Computed values

## wurtzite gallium(III) arsenide (P6_3mc, no. 186)
DFT-LDA results
elastic constant C33: 161.5 GPa
elastic constant C44: 35.97 GPa
Poisson's ratio (Hill average): 0.249
Vickers hardness (empirical estimate): 6.705 GPa
longitudinal speed of sound in a polycrystal: 4.973 km/s
transverse speed of sound in a polycrystal: 2.876 km/s
observed: GaAs (F-43m): Poisson's ratio 0.24, Vickers hardness 6.8 GPa (load 0.5 N, 295 K), longitudinal speed of sound 5.24 km/s, transverse speed of sound 3.35 km/s (single crystal, 300 K, piezoelectrically active shear mode)

## orthorhombic Sn2CO6 (C222, no. 21), at 3 GPa
optB88-vdW results
theoretical smallest direct gap: 1.867 eV

## hexagonal MoReTe4 (P-6m2, no. 187)
DFT-LDA results
density of states within about 0.2 eV of the Fermi level: 0.659 states/eV per atom
largest spin moment on one atom: 0.000 μB

## monoclinic vanadium oxyphosphate (C2/c, no. 15)
HSE03 results
theoretical smallest direct gap: 2.135 eV

## orthorhombic SiZrO4 (Cmmm, no. 65), at 3 GPa
GW (G0W0 from PBE) results
theoretical smallest direct gap: 3.289 eV

## cubic niobium mononitride
AM05 results
formation energy: -1.29 eV/atom
observed: NbN (phase not stated): formation enthalpy -59 kcal/mol (298 K)

## tetragonal VFe3N (P4/mmm, no. 123), (110)-plane biaxial strain: -1%
DFT (PBEsol) results
remark: doubtful
lattice constant a: 3.657 Å
lattice constant c: 3.794 Å
density: 7.610 g/cm³
mean distance to the nearest neighbour: 1.989 Å
shortest distance from V to its first shell of neighbours: 1.897 Å
longest distance from V to its first shell of neighbours: 1.897 Å

## YSi2VO8 (I-4m2)
mBJ results
theoretical smallest direct gap: 1.481 eV

## rhombohedral InAl3O6 (R3, no. 146)
SevenNet-l3i5+D3(BJ) (machine-learned potential) results
volume: 9.6 Å³/atom

## Au3PdCu4Sn4 (Amm2)
SevenNet-l3i5 (machine-learned potential) results
bulk modulus: 95 GPa

## D019 Ti3Sn (P63/mmc)
DFT-LDA results
formation energy: -0.36 eV/atom

## trigonal InBN2 (P-3m1, no. 164)
optB86b-vdW results
density of states within about 0.2 eV of the Fermi level: 0.179 states/eV per atom

## MnBi2S4, 2D sheet, both in-plane lattice constants changed by +0.5%
AM05 results
largest spin moment on one atom: 4.470 μB

## cubic Au2Pb (Fd-3m, no. 227)
DFT-LDA results
lowest optical phonon at the zone centre (negative if imaginary): -30.34 cm⁻¹

## cubic MgTlH3 (Pm-3m, no. 221)
DFT (PBE) results
formation energy: 0.07 eV/atom

## hexagonal SrZrRu6Si4 (P6/mmm, no. 191), at 4 GPa
DFT (PBEsol) results
volume: 15.4 Å³/atom